triclinic C₆H₁₂S₂ [No. 2] was studied in r²SCAN+D3(BJ)+SOC, where its calculated min. direct gap equals 2.500 eV.
orthorhombic C₁₂H₁₄Ru [No. 19] was studied in HSE06+D3(BJ), where its calculated min. direct gap equals 4.223 eV.
Within M06-SX, cubic Hf₄Rh₄Sb₃As [No. 215] is found to have a calculated min. direct gap of 1.607 eV.
Within rev-vdW-DF2, monoclinic C₂H₃AgClN [No. 11] (under an applied pressure of 3 GPa) is found to have a calculated min. direct gap of 2.927 eV.
In the lab, unstrained LaSF (P4/nmm) shows an optical gap of 2.8 eV (at an unstated temperature). Within DFT-HSE06, PbFCl-type lanthanum sulfofluoride (under biaxial strain of +0.5% in the (001) plane) is found to have a calculated min. direct gap of 2.238 eV.
monoclinic K₂BiSbO₄ [No. 5] was studied in evGW0@PBEsol, where its calculated min. direct gap equals 3.128 eV.
Within DFT-HSE06, trigonal Cd₃ZnS₃Te [No. 156] (under an applied pressure of 3 GPa) is found to have a calculated min. direct gap of 0.668 eV.
Within GW (G0W0@HSE06), hexagonal W₂MoSe₆ [No. 187] is found to have a calculated min. direct gap of 2.079 eV.
C6H16B2Cl4N2 [P-1] was studied in HSE06+D3, where its calculated min. direct gap equals 7.531 eV.
Within HSE06@PBE, monoclinic Ga₂AlP₃ [No. 8] is found to have a calculated min. direct gap of 2.296 eV.
triclinic BaAg₂HfTeS₂Se [No. 1] was studied in DFT (LDA), where its calculated min. direct gap equals 1.696 eV.
When unstrained CaTiO3 (orthorhombic perovskite, Pnma) is measured, the smallest direct gap is 3.5 eV (Gamma-Gamma, approximate). tetragonal CaTiO₃ (calcium titanium trioxide) [No. 87] (with the lattice vectors of PbTiO₃) was studied in DFT-HSE06, where its calculated min. direct gap equals 4.432 eV.